Computed values

| Formula | Symmetry | lab value | Method | Remark | Calculated bandgap [eV] |
|---|---|---|---|---|---|
| ErSb24As7S48 | Cm | - | r2SCAN+rVV10 | 4f levels left out | 1.4 |
| MnGe2Se4 | C2/m | - | DFT-HSE06 | - | 1.2 |
| CuPS | Pnma | - | r2SCANh | - | 0.5 |
| CdC6H9N9·3H2O | Cc | - | r2SCAN+rVV10 | - | 4.7 |
| LiAlSe2 | I-42d | LiAlSe2 (Pna21): band gap 3.6 eV (powder, optical band gap) | G0W0 with spin-orbit coupling | - | 4.8 |
| Bi4Al7CrO18 | P2 | - | DFT-HSE06 | - | 3.6 |
| K2Se2 | P-62m | - | r2SCAN+rVV10 | - | 1.0 |
| AsTeSe | C2/m | - | G0W0 with spin-orbit coupling | - | 0.5 |
| Sr7Al16GeSi16O64 | P1 | - | DFT-r2SCAN | - | 5.2 |
| ordered Mg0.2Zn0.8Se | P3m1 | - | DFT-HSE06 | - | 2.5 |
| NbV15P64 | C2 | - | DFT-HSE06 | - | 0.6 |
| beta-Cu2HgI4 | I-42m | Cu2HgI4 (I-42m): band gap 1.96 eV (film, optical measurement) | DFT-HSE06 | - | 1.8 |